Q: What does PBEsol give for SrMg₄O₅ [C2/m] ((001) plane strained biaxially by +4.5%, remaining dimensions unchanged)?
A: The harmonic average of the effective mass of holes over crystal directions is 0.831 mₑ, the energy difference ΔE with respect to the unstrained lattice is 37.59 meV atom⁻¹ and the mean in-plane normal stress in the tension-positive convention is 11.01 GPa.

Task: estimate the HSE06 result for Au₅Zn₄Si [P4/mmm].
Answer: calculated E_g 0.00 eV

Task: estimate the LAK result for AlB2-type CrB₂.
Answer: volume per atom 8.1 Å³ per atom
When CrB2 (P6/mmm) is measured, the volume is 7.82 Å³/atom (diffraction).

Task: estimate the PET-OMAD-S (machine-learned potential) result for Ta₄W₂Mo₃ [P3̄m1].
Answer: formation energy per atom -0.14 eV atom⁻¹

Task: estimate the LDA result for ScOI [C2/m] (-3% biaxial strain in the (100) plane).
Answer: m_e* 1.48 mₑ

Task: estimate the HSE03 result for PdAuGa₂ [P4/mmm].
Answer: min. optical phonon freq. at Γ (imag. as negative) 42.73 cm-1

Task: estimate the PBEsol result for AgAuNiSn [P3m1] (at 10 GPa) (remark: doubtful).
Answer: average v_F 5.985 10⁵ m/s

Q: What does r2SCAN give for Sr₄CaZn [P4/mmm] ((001) biaxial strain, ε = -2.4%)?
A: The volume per atom is 43.2 Å³ per atom.

Task: estimate the SG4 result for BaLaPd₂P₂ [P3̄m1].
Answer: volume per atom 21.8 Å³ per atom

Task: estimate the r²SCAN+D3(BJ) result for C₂H₃P [Cmc2₁] (under an applied pressure of 3 GPa).
Answer: min. optical phonon freq. at Γ (imag. as negative) 101.9 cm-1

Q: What does PET-OMat-S (machine-learned potential) give for Fe₃Ni [Cmmm]?
A: The formation energy per atom is 0.00 eV atom⁻¹.

Task: estimate the PBEsol+SOC result for Cs2AlH5 [P4/mmm].
Answer: harmonic average of the effective mass of holes over crystal directions 0.898 mₑ